PET-OMat-S (machine-learned potential) run on MgCN2 (Pnma), at 1.5 GPa finished: mean κ_lat (T = 300 K) = 11.19 W/(m K), average κL at 300 K (isotopically pure) = 11.49 W/(m K)
HISS run on Ag₂P₂O₇ (C2/m) finished: calculated lowest direct bandgap = 0.834 eV
HSE06 run on ordered Sr₀.₅Ca₀.₅Al₂PtPb (Amm2) finished: B0 = 72 GPa
r²SCAN run on ordered Sn₀.₇₅Si₀.₂₅ (P4̄m2) finished: average volume per atom = 31.1 Å³ per atom
GW (G0W0 from HSE06) run on ScInZn2Rh2O8 (C2/m) finished: calculated VBM–CBM gap = 2.93 eV
PBEsol run on Au3Cu (I4/mmm), +1.2% biaxial strain in the (100) plane finished: average volume per atom = 15.7 Å³ per atom [experimental value: unstrained Au3Cu (Pm-3m): volume 15.58 Å³/atom (diffraction)]
sX-LDA run on scandium indium yttrium nitride (Sc₂InYN₄) (Cmmm) finished: calculated VBM–CBM gap = 1.59 eV
r²SCAN+SOC run on barium ruthenium iridium arsenide (BaRuIrAs₂) (I4̄m2) finished: density of electronic states g(E) within roughly 0.2 eV on either side of the Fermi level = 0.413 states/eV per atom
B3PW91 run on lithium gold bromide (Li₄AuBr₅) (R3m) finished: calculated VBM–CBM gap = 2.92 eV
WC run on Rh₃Sn intermetallic (Pm3̄m) (remark: without LO-TO splitting) finished: top zone-centre optical mode = 217 1/cm
r²SCAN run on strontium selenogallate (I422) finished: ΔEf = -1.22 eV per atom
HSE06 run on ordered Cs₂CdSe₁.₅S₀.₅ (Cm) finished: calculated VBM–CBM gap = 2.93 eV
r²SCAN run on tetragonal barium peroxide (I4/mmm), [001] axis strained uniaxially by -0.75% finished: average volume per atom = 16.5 Å³ per atom [experimental value: unstrained BaO2 (I4/mmm): volume 16.33 Å³/atom (diffraction)]
PBEsol on HSE06 bands+SOC run on ordered Sc₀.₇₅In₀.₂₅N (Pm3̄m) finished: orientation-averaged electron mobility at 300 K = 348.6 cm²/Vs, electron mobility parallel to the applied stress at 300 K = 348.6 cm²/Vs, average μe perpendicular to the stress direction at T = 300 K = 348.6 cm²/Vs, p-type carrier mobility at 300 K (orientational average) = 213.8 cm²/Vs, μh along the stress axis at 300 K = 213.8 cm²/Vs, mean hole mobility transverse to the applied stress at 300 K = 213.8 cm²/Vs
HSEsol run on ordered Sc₀.₅In₀.₅WN₃ (Pm), (100) plane strained biaxially by -2% finished: calculated VBM–CBM gap = 2.42 eV
optB88-vdW run on CaC₂N₂SeS (P1̄) (remark: doubtful: it includes the strain energy of another functional's geometry) finished: ΔEf = -0.50 eV per atom
PBEsol run on ordered Sn₀.₅Ge₀.₅Se₀.₅Te₀.₅ (P4mm) finished: ΔEf = -0.25 eV per atom
PBEsol run on AgCuBaGeS₃Se (P1) finished: density ρ = 4.997 g/cc, nearest-neighbor distance averaged over all atoms = 2.381 Å, a-axis length = 6.131 Å, unit cell dimension b = 6.224 Å, lattice parameter c = 6.300 Å, average distance from the Ba site to its 8 nearest neighbors = 3.260 Å
PBEsol run on scandium lead tantalum oxide (ScPb₂TaO₆) (Amm2) finished: total (electronic + ionic) dielectric constant = 52.9 [experimental value: PbSc0.5Ta0.5O3 (alloy): static permittivity 2000 (ceramic, 313 K, at 1 kHz, under 4 V/um bias)]
optB88-vdW run on Au2Al (C2/m) finished: calculated VBM–CBM gap = 0.00 eV [experimental value: Au2Al (phase not stated): band gap 0 eV (metallic, no gap)]
PBEsol run on rutile-type iridium oxide, [100] axis strained uniaxially by -2% finished: lowest ω_opt(Γ) (< 0 if imaginary) = 176.8 1/cm
MACE-MPA-0 (machine-learned potential) run on indium phosphide finished: average volume per atom = 26.7 Å³ per atom [experimental value: volume 25.03 Å³/atom (diffraction)]
r²SCAN run on hafnium indium nitride (HfIn₃N₄) (Pm3̄m) finished: ΔEf = -0.31 eV per atom
HSE06 run on Ti₄W intermetallic (I4/m) finished: average volume per atom = 17.0 Å³ per atom
MACE-MPA-0 (machine-learned potential) run on Mg4IrAuIn2 (P-6m2) finished: lowest ω_opt(Γ) (< 0 if imaginary) = 29.67 1/cm
r²SCAN+D3(BJ) run on C2HgN2S2 (C2/m), at 1.5 GPa (remark: without LO-TO splitting) finished: top zone-centre optical mode = 2144 1/cm [experimental value: C2HgN2S2 (C2/m) at ambient pressure: highest zone-centre phonon 2112 cm⁻¹ (Raman spectroscopy)]
PBEsol+DMFT run on FeRh4 (I4/m) (remark: not the ground state) finished: highest long-lived on-site d-electron moment in the paramagnetic (PM) phase = 2.531 μ_B, largest instantaneous d-shell magnetic moment = 2.811 μ_B
r²SCAN+SOC run on Rb4ZnSb2 (R-3m) finished: average volume per atom = 47.7 Å³ per atom
HSE06 run on ordered LiInSe₁.₅Te₀.₅ (C2) finished: calculated VBM–CBM gap = 2.36 eV
r²SCAN run on AlB₂P₃ (P3m1), at a pressure of 7.5 GPa finished: average volume per atom = 13.6 Å³ per atom
r²SCAN run on GaAl4P2As3 (Imm2) finished: a-axis length = 3.956 Å, unit cell dimension b = 3.956 Å, lattice parameter c = 27.96 Å, density ρ = 3.525 g/cc, nearest-neighbor distance averaged over all atoms = 2.411 Å
r²SCAN+SOC run on ordered Sn₀.₂₅Ge₀.₁₂₅Si₀.₆₂₅ (R3m) finished: ΔEf = 0.14 eV per atom